TiPtS2Se2 (space group P-3m1), biaxially strained by -0.75% in the (11-20) plane; rVV10; volume: 21.0 A^3/atom
CTe2 (space group P42/mnm), at 2 GPa; HSE; theoretical minimum direct band gap: 0.959 eV
CdGa4P4Se (space group Cm); B3LYP; theoretical minimum direct band gap: 2.394 eV
Nb3VS6Se2 (space group P3m1); rVV10; volume: 20.3 A^3/atom
Ta2PdNi3Al2 (space group P3m1); EAM (force field) (remark: without LO-TO splitting); highest optical phonon frequency at Γ: 318 cm^-1
CaInVF6 (space group P312); GGA-PBEsol; theoretical E_gap: 0.00 eV
GeAs2O7 (space group P63/m), on the lattice of SiAs2O7; AK13 (remark: doubtful); reciprocal of the direction-averaged inverse hole effective mass: 3.586 m₀
Hf3Ge2 (space group P4/mbm), at p = 5 GPa; HSE; DOS near EF (about ±0.2 eV): 0.480 states/eV per atom
K4Ta3NbO12 (space group Im-3m); r2SCAN+rVV10 (remark: doubtful); reciprocal of the direction-averaged inverse hole effective mass: 1.452 m₀
NbPt6Ga (space group P4/mmm); HSE; DOS near EF (about ±0.2 eV): 0.123 states/eV per atom
Fe3Al (space group Fm-3m), +2% biaxial strain in the (111) plane; PBEsol+DMFT; largest screened d-shell local moment in the paramagnetic phase: 2.246 Bohr magnetons; largest equal-time local magnetic moment of any d shell: 2.562 Bohr magnetons
Pd2B (space group Pnnm), +0.75% biaxial strain in the (001) plane; SevenNet-l3i5 (machine-learned potential); volume: 13.1 A^3/atom [measured: unstrained Pd2B (Pnnm): volume 12.47 Å³/atom (diffraction)]
Ag5In2 (space group Cccm); GGA-PBEsol; lowest zone-centre optic mode frequency (negative when imaginary): -29.61 cm^-1
CoZr4N5 (space group I4/m); GGA-PBEsol (remark: not the ground state); formation energy per atom: -1.48 eV per atom
Sr2NiAuAl4 (space group Amm2), biaxially strained by -2% in the (001) plane; r²SCAN; a-axis length: 7.167 Å; cell length b: 4.085 Å; unit-cell parameter c: 11.75 Å; ρ_calc: 5.202 g/cm^3; average nearest-neighbour interatomic distance: 2.628 Å; shortest Al nearest-neighbour distance: 2.411 Å
MgPt2Al (space group P4/mmm); SevenNet-l3i5 (machine-learned potential); volume: 15.3 A^3/atom
Nb2SbO7F (space group Cmmm); r²SCAN; volume: 12.0 A^3/atom
NbMo2S3Se3 (space group P3m1); rev-vdW-DF2; formation energy per atom: -0.90 eV per atom
TiBi (space group P63/mmc), started as P63/mmc; DFT-LDA (remark: doubtful: it includes the strain energy of another functional's geometry); energy relative to the CsCl-type phase: -98.51 meV per atom
FeNi2Au (space group R-3m), biaxially strained by +1.5% in the (0001) plane; OFR2; magnetic moment: 1.07 μ_B/atom
Co3Ga2 (space group P4/mmm); MACE-MPA-0 (machine-learned potential); volume: 11.8 A^3/atom
V2MoSn (space group Ama2), biaxially strained by -1.5% in the (010) plane; r²SCAN; a-axis length: 4.905 Å; cell length b: 7.144 Å; unit-cell parameter c: 6.979 Å; ρ_calc: 8.597 g/cm^3; average nearest-neighbour interatomic distance: 2.542 Å; shortest Sn nearest-neighbour distance: 2.730 Å
D022 VPt3 (space group I4/mmm), spins ferromagnetic; GGA-PBEsol; DOS near EF (about ±0.4 eV): 0.950 states/eV per atom; spin polarization P close to the Fermi level: 17.29 %; largest atomic spin magnetic moment: 0.506 Bohr magnetons [measured: VPt3 (phase not stated): ordered moment 1 μB (for V, 1.7 K, atomically ordered)]
InAl3PAs3 (space group Pmm2), uniaxial strain ∥ [001]: -2.4%; DD-RSH-CAM; theoretical E_gap: 1.99 eV